Calculated properties

Crystal, Symmetry, Case, lab value, Theory, Volume [Å³/atom]
Mg2GeO4, I-42d, +1.5% biaxial strain in the (001) plane, unstrained Mg2GeO4 (Fd-3m): volume = 10.01 Å³/atom (diffraction), rigid-ion Morse (force field), 12.5
Al2FeTa6, P-62m, -, -, PBEsol, 16.4
C3H12GaN, R3m, -, "volume = 9.78 Å³/atom (150 K, diffraction)", r2SCAN+D3(BJ), 9.2
selenium dioxide (SeO2), Pmc2_1, +2% biaxial strain parallel to (010), "unstrained SeO2 (P42/mbc): volume = 14.75 Å³/atom (286 K, diffraction)", LDA, 13.4
Sb4Sc5Te, I4/m, -, -, HSEsol, 24.5
Y2Cu2In, P4/mbm, +2.4% uniaxial strain along [110], -, PET-MAD-S 1.6 (machine-learned potential), 21.5
Cd2SSe2Zn, Cmc2_1, -, -, PBEsol, 24.9
Ba2O5Sc2, P4/mmm, -, -, r2SCAN, 15.8
Nb3MoRu2, P4/mmm, -2% biaxial strain in the (001) plane, -, MACE-MPA-0 (machine-learned potential), 16.2
Ba2Au2HfS5, C2/m, -, -, HSE06, 24.4
Se4VY, I4_1/a, -, -, HSE06, 24.9
Br3I3K2S, Fmm2, +1.6% biaxial strain parallel to (001), -, LDA, 30.7